Task: estimate the HSE06@PBE result for the (010) facet of monoclinic gallium(III) selenide (film 17.5 angstroms in thickness).
Answer: theoretical band-gap energy 2.14 eV
In experiments on bulk Ga2Se3 (β, Cc), the band gap is 1.98 eV (300 K, indirect, optical absorption).

Q: What does HSE06@PBE give for tetragonal Pb2Cs2BrCl5 (I4/mmm, no. 139)?
A: The theoretical band-gap energy is 2.35 eV.

Task: estimate the PBE+D3(BJ) result for the (110) surface of zinc-blende GaP (F-43m) (13.5 Å film).
Answer: theoretical band-gap energy 1.03 eV
Experimentally, bulk GaP (zincblende, F-43m) has a band gap of 2.27 eV (300 K).

Q: What does HSE06 give for the (010) facet of monoclinic Ge2BiSbTe5 (Cm, no. 8) (film 12.3 angstroms in thickness) (remark: doubtful: differences from other cells or methods may come from unequal k-meshes, smearings or other settings)?
A: The theoretical band-gap energy is 1.21 eV.

Task: estimate the PBEsol+U result for the (100) facet of tetragonal WTiO4 (tungsten titanium oxide) (I-4m2, no. 119) (film 3.9 angstroms in thickness).
Answer: theoretical band-gap energy 0.00 eV

Q: What does HSE06@PBE give for alpha-cristobalite GeO2 (P41212)?
A: The theoretical band-gap energy is 5.07 eV.
In experiments on GeO2 (rutile, P42/mnm), the band gap is 4.68 eV.

Task: estimate the PBEsol result for the (010) surface of TaNbP4 (Cm) (9.9 Å film).
Answer: theoretical band-gap energy 0.00 eV

Q: What does HSE06@PBE give for orthorhombic PbSnO2 (lead tin oxide) (Imma, no. 74)?
A: The theoretical band-gap energy is 1.58 eV.

Task: estimate the HSE06@PBE result for MgCdInGa3O8 (R3m).
Answer: theoretical band-gap energy 3.49 eV

Q: What does PBEsol give for a film, in (110) orientation, of RhAl (rhodium aluminide) (thickness ≈ 8 Å, Zr substituted for the outermost Al)?
A: The theoretical band-gap energy is 0.00 eV.

Q: What does PBEsol give for the (100) facet of monoclinic Mg5ZnO6 (magnesium zinc oxide) (C2/m, no. 12) (film 12.7 angstroms in thickness)?
A: The theoretical band-gap energy is 3.17 eV.

Q: What does PBE give for beta-lithium sulfate (P21/c, no. 14)?
A: The theoretical band-gap energy is 6.29 eV.

Task: estimate the PBE0@PBE result for the (11-20) surface of Zn2SSe (R3m) (5.8 Å film).
Answer: theoretical band-gap energy 3.87 eV

Task: estimate the LDA result for orthorhombic GePb2SiC3Sn (Pmm2, no. 25) (remark: doubtful: so small a gap may close between the k-points).
Answer: theoretical band-gap energy 0.08 eV

Task: estimate the HSE06 result for LiH (Fm-3m).
Answer: theoretical band-gap energy 4.06 eV

Q: What does PBEsol give for Cd4TeSe3 (P63mc)?
A: The theoretical band-gap energy is 0.48 eV.

Q: What does r²SCAN give for the (101) facet of tetragonal La2Ni2In intermetallic (P4/mbm, no. 127) (film 6.9 angstroms in thickness)?
A: The theoretical band-gap energy is 0.00 eV.
Measurements on bulk La2Ni2In (tetragonal Mo2FeB2 type, P4/mbm) find a band gap of 0 eV (metallic, no gap).

Task: estimate the HSE06@PBE result for the (111) facet of cubic barium fluoride (film 7.2 angstroms in thickness).
Answer: theoretical band-gap energy 7.97 eV
Measurements on bulk BaF2 (Fm-3m) find a band gap of 10.5 eV.

Task: estimate the PBE result for orthorhombic AlAuPt10AsP (Pmm2, no. 25).
Answer: theoretical band-gap energy 0.00 eV

Task: estimate the HSE06 result for trigonal NaLi2Cu3Cl6 (sodium lithium copper chloride) (P31m, no. 157).
Answer: theoretical band-gap energy 3.11 eV

Task: estimate the HSE06@PBE result for fluorite cadmium fluoride (Fm-3m, no. 225).
Answer: theoretical band-gap energy 4.94 eV
In the lab, it shows a band gap of 8.0 eV (approximate).

Q: What does rev-vdW-DF2 give for a sheet of MoReS4 (Pmma) (2 layers)?
A: The theoretical band-gap energy is 0.00 eV.

Q: What does HSE06@PBE give for a two-dimensional structure of monoclinic SnPt2S6 (tin platinum sulfide) (C2/m, no. 12) (1 layer thick)?
A: The theoretical band-gap energy is 2.29 eV.

Task: estimate the PBE0@PBE result for the (10-10) facet of wurtzite aluminum nitride (film 10.8 angstroms in thickness).
Answer: theoretical band-gap energy 4.66 eV
Experimentally, bulk AlN (wurtzite, P63mc) has a band gap of 6.0 eV (300 K).